formula; symmetry; case; lab value; functional; result
LuSbO4; P2/c; on the lattice of LuBiO4; -; HSE06; calculated smallest direct gap 3.420 eV
NbV5; Cmmm, no. 65; -0.5% biaxial strain in the (001) plane; -; r2SCAN; V/N 14.0 Å³/atom
Fe3Sn; P63/mmc, no. 194; -; saturation moment per atom = 1.7 μB (single crystal, 2 K, SQUID magnetometry); WC; net magnetic moment μ 1.63 μ_B/atom
MgHg2ZnTe4; P-4m2; +0.5% uniaxial strain along [001]; -; r²SCAN+rVV10+SOC; hole conductivity effective mass (directional harmonic mean) 0.108 m_0
SrMgO2; Cmcm, no. 63; -; -; MACE-MPA-0 (machine-learned potential); V/N 14.4 Å³/atom
Cu2CdGeTe4; Fmm2, no. 42; -; -; HSE06; calculated band gap 0.68 eV
Ta4ReWMnCu; Pmm2, no. 25; -; -; PET-OMat-S (machine-learned potential); V/N 15.8 Å³/atom
Y5O7; C2/m, no. 12; -; -; r2SCAN; "minimum first-shell distance around Y 2.211 Å; longest Y–X distance (X = first-shell neighbor) 2.502 Å"